When FePd in R-3m is calculated with DFT (PBE), the total magnetic moment per atom is 1.59 μB per atom. In experiments on Fe0.5Pd0.5 (alloy, Fm-3m), the saturation moment per atom is 1.586 μB.